Simulation summary

Formula; Symmetry; Case; Method; Volume [Å³/atom]; lab value
cubic silver (Ag); #225; -1% [110] uniaxial strain; LDA; 16.0; unstrained Ag (Fm-3m): volume 16.87 Å³/atom (diffraction)
tetragonal Hf₂Pd; #139; -; HSE06; 19.5; volume 19.48 Å³/atom (diffraction)
rhombohedral Cd₅Se₃Te₂; #160; +0.75% [0001] uniaxial strain; MACE-MPA-0 (machine-learned potential); 32.9; -
orthorhombic Sn₂GeSi; #42; (100) in-plane biaxial strain of -1.5%; r²SCAN; 28.8; -
SrZnO2; R-3m; at 3 GPa; SCAN+rVV10; 17.8; SrZnO2 (Pnma) at ambient pressure: volume 13.90 Å³/atom (diffraction)
monoclinic SbSeCl; #12; -; rVV10; 28.8; -
orthorhombic CsH₂I; #59; -; PBEsol; 29.7; -
tetragonal silver aluminum selenide (AgAlSe₂); #115; -; PBEsol; 24.1; AgAlSe2 (I-42d): volume 23.83 Å³/atom (diffraction)
4H-tin disulfide; -; at 4 GPa; r2SCAN+D3(BJ); 20.9; -
Li2Lu2STe3; C2; -; r2SCAN+D3(BJ)-ATM; 31.9; -
Nb10AgAu; C2/m; -; MACE-MPA-0 (machine-learned potential); 18.1; -
trigonal In₂Ga₂As₃Sb; #156; +1.6% [11̄00] uniaxial strain; PBEsol; 27.1; -
monoclinic Sn₂ZnO₂Cl₂; #12; -; r2SCAN+rVV10; 19.3; -
NaCl-type strontium sulfide; -; -; PET-OMAD-S (machine-learned potential); 26.6; volume 27.14 Å³/atom (diffraction)
tetragonal LaAu₂Sn₂; #139; -; WC; 24.1; -
SnO2; Pbca; +0.5% biaxial strain in the (001) plane; r2SCAN+rVV10; 10.9; unstrained SnO2 (P42/mnm): volume 11.92 Å³/atom (diffraction)
rhombohedral In₅N₄P; #160; -0.75% [0001] uniaxial strain; PBEsol; 17.1; -
triclinic Zn₂Cd₂SeS₃; #1; -; OFR2; 21.9; -
CdO; I4/m; -; r²SCAN; 19.3; CdO (Fm-3m): volume 12.94 Å³/atom (diffraction)
Sc6AlN7; R-3; -; PET-OMat-S (machine-learned potential); 11.1; -
trigonal SrCdO₂; #152; -; r²SCAN; 17.9; -
monoclinic Sc₄TiVNi₆; #12; at 10 GPa; PET-OMAD-S (machine-learned potential); 13.4; -
BaEuIr2Ge6; Amm2; -; PBEsol; 20.0; -
rhombohedral BaCaPtAl; #160; -; AM05; 32.6; -